Calculated properties

crystal, space group, system, theory, remark, result, expt.
gallium nitride, P-6m2, -, HSE06@PBE, -, calculated energy gap 2.59 eV, "GaN (phase not stated): band gap = 3.4 eV (direct, approximate)"
HfAl2CaO6, P4/mmm, -, r2SCAN+rVV10, -, CBM effective mass 0.59 m_e, -
half-Heusler TiPtGe, F-43m, +2.4% uniaxial strain along [001], GGA-PBE, -, mass density 9.709 g/cm3; average nearest-neighbor distance 2.598 Å; min. Ti–1NN distance 2.598 Å; longest Ti–neighbour distance in the first coordination sphere 2.598 Å; average transverse strain -0.903 %, -
Sn3Cu5Ag7Sb, Pmm2, -, SevenNet-l3i5 (machine-learned potential), -, average volume per atom 17.6 Å³ per atom, -
NiAuCaP2, I-4m2, -, GGA-PBEsol, -, mass density 7.392 g/cm3; average nearest-neighbor distance 2.473 Å; unit cell dimension a 4.066 Å; cell parameter along the c axis 9.721 Å; mean bond length between the Au site and its 4 nearest neighbours 2.425 Å, -
hcp silver, P6_3/mmc, -, MACE-MPA-0 (machine-learned potential), -, stiffness matrix element C44 23.38 GPa; ν (Hill average) 0.345; isotropic aggregate VP 3.424 km s⁻¹; shear sound speed (polycrystalline) 1.664 km s⁻¹; ΘD (elastic) 212.3 K, "Ag (Fm-3m): longitudinal speed of sound = 3.6 km/s (isotropic), transverse speed of sound = 1.59 km/s (293 K, isotropic solid); Ag (fcc, Fm-3m): Poisson's ratio = 0.37 (298 K), Debye temperature = 212 K (at T near the Debye temperature, x-ray diffraction)"
Sn2GeSiO8, P2/m, -, SevenNet-l3i5 (machine-learned potential), -, average volume per atom 10.7 Å³ per atom, -
Ca3In, Fm-3m, -0.75% biaxial strain in the (111) plane, GGA-PBE, -, "density of states within about 0.2 eV of the Fermi energy 0.660 states/eV per atom; Fermi-surface average of vF 4.401 10⁵ m/s; elastic strain energy 0.769 meV atom⁻¹; average in-plane normal stress (+ tensile, − compressive) -0.540 GPa", -
cubic cesium strontium bromide, -, -, GGA-PBE, -, bulk modulus B0 17 GPa, -
Mn2MgS4, Fd-3m, -3% uniaxial strain parallel to [110], PET-OMat-S (machine-learned potential), -, "elastic strain energy -8.501 meV atom⁻¹; uniaxial stress (+ tensile, − compressive) 1.426 GPa", -
TiSiC2, P3m1, -, GGA-PBEsol, -, calculated minimum direct band gap 1.095 eV, -
Co7Ti4Ge6, Im-3m, +2% uniaxial strain parallel to [111], r²SCAN, doubtful, density of states within about 0.4 eV of the Fermi energy 0.554 states/eV per atom, -
HfTi3O8, Immm, -0.75% uniaxial strain along [010], GGA-PBEsol, -, calculated energy gap 1.89 eV, -
TlNaSe2, I-4m2, -, r²SCAN, -, density of states within about 0.2 eV of the Fermi energy 0.372 states/eV per atom, -
high tridymite (silica), -, "under biaxial strain of +2.4% in the (0001) plane, other dimensions fixed", PBE0@PBE, -, calculated minimum direct band gap 7.721 eV, "unstrained SiO2 (P42/mnm): optical gap = 8.75 eV (single crystal, 290 K, optical absorption threshold)"
niobium dioxide, -, sheet, GGA-PBE, -, E_vac − EF 7.05 eV, -
SnCdSe2, P3m1, constrained to the CdZnSe2 lattice, LDA, -, calculated energy gap 0.00 eV, -
niobium oxide arsenate, P4/nmm, -, GGA-PBE, doubtful, mh* (harmonic average over directions) 2.071 m_e, -
Sn2Si4C3Ge3, P3m1, -, r2SCAN+rVV10, doubtful: it includes the strain energy of another functional's geometry, enthalpy of formation 0.41 eV per atom, -
In3As2P, P3m1, -, LDA, -, average volume per atom 26.5 Å³ per atom, -
Sr2Cl2BrI, R3m, "under biaxial strain of +3.6% in the (0001) plane, other dimensions fixed", GGA-PBEsol, -, CBM effective mass 0.36 m_e, -
yttrium orthoaluminate, P3m1, -, SevenNet-0+D3(BJ) (machine-learned potential), -, lowest zone-center optical phonon frequency (negative if imaginary) 141.9 1/cm, -
NbMoGe2Si2, F222, -2.25% uniaxial strain along [100], GGA-PBEsol, -, density of states within about 0.2 eV of the Fermi energy 0.438 states/eV per atom, -
Zr2SrBaO6, Cmcm, -, MS2, doubtful: it includes the strain energy of another functional's geometry, enthalpy of formation -3.49 eV per atom, -